Simulation summary

Within HSE06, Ag1 C1 N1 S1 (R3m) is found to have a calculated bandgap energy of 3.40 eV. In experiments on Ag1 C1 N1 S1 (C2/c), the band gap is 3.4 eV (powder, nanostructure, diffuse reflectance). tetragonal AgTmTe2 was studied in r2SCAN+rVV10 (remark: 4f levels left out), where its calculated bandgap energy equals 1.02 eV. Within G0W0 with spin-orbit coupling, C2 La1 O6 Tl1 (C2/c) is found to have a calculated bandgap energy of 6.99 eV. Within HSE06, As1 O64 Si31 (C2) is found to have a calculated bandgap energy of 2.53 eV.